compound	space group	case	method	remark	result	experimental value
Mo6W5Ta	#71	(001) slab, 20.1 Å film	hybrid DFT (HSE06)	-	computed E_gap 0.00 eV	-
Zr2Mn3Ge4	Fmmm	-	DFT (LDA)	doubtful: it includes the strain energy of another functional's geometry	formation energy from the elements -0.45 eV atom⁻¹	-
TaSSe	-	neutral selenium vacancy in a sheet, 36-atom cell, from the pure elements	DFT-PBEsol	doubtful	E_f 1.63 eV	-
CuY2Mg2	#15	neutral antisite copper on the yttrium sublattice, 30-atom cell, from the pure elements	MACE-MPA-0 (machine-learned potential)	-	E_f 0.88 eV	-
ordered Nb3Se0.25S0.75	#202	-	DFT (LDA)	-	electronic density of states near the Fermi level (within about 0.4 eV) 0.577 states/eV per atom	-
PdRb2Cl3I	#38	(110) slab, 10.3 Å film	r²SCAN+rVV10	-	ionisation energy 5.25 eV	-
Pb3Sn4InCo4	#38	-	vdW-DF-cx	doubtful: it includes the strain energy of another functional's geometry	formation energy from the elements 0.12 eV atom⁻¹	-
delta-Al3Pd2	-	-	hybrid DFT (HSE06)	-	electronic density of states near the Fermi level (within about 0.4 eV) 0.201 states/eV per atom	-
Ta8Pt	Fmmm	-	DFT-PBEsol	-	Debye temperature (elastic) 263.8 K	-
low-temperature orthorhombic NiLa2O4	-	lanthanum-site scandium, 25% Sc	HISS	-	computed maximum bandgap in the neighbourhood of the Fermi energy 4.093 eV; computed energy gap between occupied and unoccupied states 4.093 eV; net magnetic moment of the simulation cell (spin only) 4 μB; largest local magnetic moment (spin contribution) 1.752 μB	undoped NiLa2O4 (Cmce): optical gap 4.0 eV (for charge-transfer excitations, at an unstated temperature)
silicon dioxide	#182	silicon-site sodium, 1 in 12	HSEsol	doubtful: the cell's symmetry or starting geometry may have kept it from a lower structure	computed maximum bandgap in the neighbourhood of the Fermi energy 4.527 eV; computed energy gap between occupied and unoccupied states 0.766 eV	undoped SiO2 (α-quartz, P3121): band gap 8.9 eV
Ga4Mn	#166	-	DFT (LDA)	-	electronic density of states near the Fermi level (within about 0.4 eV) 0.461 states/eV per atom; largest local magnetic moment (spin contribution) 0.849 μB	Ga4Mn (cubic PtHg4 type, Im-3m): ordered moment 0.8 μB (for Mn, 1.5 K, neutron powder diffraction)
TlHBr2	#140	(100) slab, 3.7 Å film	DFT-PBEsol	-	surface energy σ 0.15 J m⁻²	-
CaIn2Ge2	P-3m1	-	DFT (r2SCAN)	doubtful: the k-mesh, or the interpolation on it, may be too coarse	electronic density of states near the Fermi level (within about 0.4 eV) 0.115 states/eV per atom	-
Mn2Sr3O7	#139	neutral manganese vacancy, 48-atom cell	BEEF-vdW	not the ground state	net magnetic moment of the simulation cell (spin only) 17 μB; largest local magnetic moment (spin contribution) 2.599 μB	-
In2BaTe4	#125	-	PET-OMat-S (machine-learned potential)	-	Hill shear modulus 9.90 GPa; aggregate Young's modulus Y (VRH) 25.17 GPa; c11 28.27 GPa; c12 12.78 GPa; c13 10.21 GPa; c33 43.64 GPa	-
tantalum(V) oxide	#59	tantalum-site antimony, 6.25% Sb	hybrid DFT (HSE06)	-	computed maximum bandgap in the neighbourhood of the Fermi energy 3.869 eV; computed energy gap between occupied and unoccupied states 3.869 eV	undoped Ta2O5 (phase not stated): band gap 3.9 eV
InGa5Al2N8	C222	neutral Ga vacancy (site 2 of 3), 32-atom cell, from the pure elements	DFT-PBEsol	-	E_f 7.45 eV	-
L12 InPt3	#221	-	PET-MAD-S 1.6 (machine-learned potential)	-	formation energy from the elements -0.44 eV atom⁻¹	-
ordered ZnSiAs1.5Sb0.5	#5	antimony-site tin, 1 in 4	DFT (LDA)	doubtful	net magnetic moment of the simulation cell (spin only) 0.000 μB; largest local magnetic moment (spin contribution) 0.000 μB	-
InZr3	#194	-	DFT (r2SCAN)	-	formation energy from the elements -0.28 eV atom⁻¹	-
AgSbTe2	I41/amd	Pb substituting for Sb, 1 in 8	DFT (LDA)	doubtful	energy of substitution -0.44 eV	-
Pt3Y8PSe4	#166	-	AM05	-	electronic density of states near the Fermi level (within about 0.4 eV) 0.637 states/eV per atom	-
BaCaAsF	-	(101) film, about 8 Å thick (on the ordered crystal's own axes), with Cd for the outermost Ca	DFT-PBEsol	-	CBM depth below vacuum 2.89 eV	-
Al6PtSr	#123	neutral platinum vacancy, 32-atom cell, from the pure elements	DFT-PBEsol	-	E_f 4.00 eV	-
Ti4Sr4O11	#25	-	SCAN+rVV10	-	electronic density of states near the Fermi level (within about 0.4 eV) 0.250 states/eV per atom; spin polarization near the Fermi level 20.98 %; largest local magnetic moment (spin contribution) 0.324 μB	-
Sr2Pt8Sb5P7	P1	-	hybrid DFT (HSE06)	-	computed E_gap 0.44 eV	-
In6GaBi	P4/mmm	neutral Ga interstitial, 32-atom cell, from the pure elements	SevenNet-0 (machine-learned potential)	-	E_f 0.23 eV	-
Al3Rh	#194	(0001) slab, 3.9 Å film	DFT (r2SCAN)	-	average nearest-neighbor distance 2.472 Å; film thickness t from the outermost nuclear positions 2.487 Å; shortest interatomic distance 2.457 Å	-
ordered Cs1.5Rb0.5Te	#115	tellurium-site antimony, 1 in 8	r²SCAN+rVV10	-	net magnetic moment of the simulation cell (spin only) 1 μB; largest local magnetic moment (spin contribution) 0.695 μB	-
PtIr3Zr2Si4	#115	neutral antisite platinum on the iridium sublattice (5-fold site), 30-atom cell, from the pure elements	DFT-PBEsol	-	E_f -0.16 eV	-
SnSb2Te4	#166	tin-site aluminum, 1 in 4	rVV10	-	energy of substitution 0.43 eV	-